Simulation summary

an estimate of Ce³⁺'s light (PBEsol ΔSCF and a learned potential's force constants, scaled to measurement) predicts that Lu2Sn2O7 (space group Fd-3m, no. 227) has an estimated E_em (Ce³⁺, 5d→4f) of 2.77 eV.
r²SCAN+rVV10 gives CdAlSbTe (space group R3m) (remark: no self-trapped carrier was found) a STH binding energy of 0.00 eV.
r²SCAN+rVV10 predicts that Ba3As2 (space group Pnma, no. 62) has a ρ of 5.04 g cm⁻³ and a cohesive energy E_c of 3.90 eV/atom. When Ba3As2 (phase not stated) is measured, the density is 4.1 g/cm³ (288 K).
r²SCAN gives the (103) surface of W3Si4 (space group I4/mmm) a surface energy of 2.6 J m⁻².
HSE06 gives CaY2O4 (space group Fd-3m, no. 227) a calculated lowest direct bandgap of 5.93 eV and a calculated band gap with SOC of 5.81 eV.
r²SCAN gives Sr3PbMgO6 (space group R-3c) (no spin) a calculated energy gap of 3.0 eV.
r²SCAN predicts that a neutral Si vacancy in wollastonite (CaSiO3) (space group P-1) (Si-rich) has a defect formation enthalpy ΔH_f of 12.6 eV.
HSE06 gives SnP2S6 (space group R3, no. 146) a calculated lowest direct bandgap of 2.37 eV.
r²SCAN predicts that Hf2Sb2H (001) (space group C2/m, no. 12) has a surface energy of 0.9 J m⁻².
the study of adsorption in BEEF-vdW (on RPBE's structures) gives the (101) surface of Y2Al3Si4 (space group Cmce) (slab: large) a BEEF-vdW ensemble spread of the H* binding energy of 0.09 eV, a BEEF-vdW ensemble spread of the S* binding energy of 0.17 eV and a BEEF-vdW ensemble standard deviation of E_ads(H) − E_ads(S) of 0.15 eV.
r²SCAN gives Cu3Mo2O9 (space group P-1) a magnetization M of 0.0 Bohr magnetons per atom.
B3LYP predicts that Cu8Si3CS12 (space group P1, no. 1) has a calculated energy gap of 1.8 eV.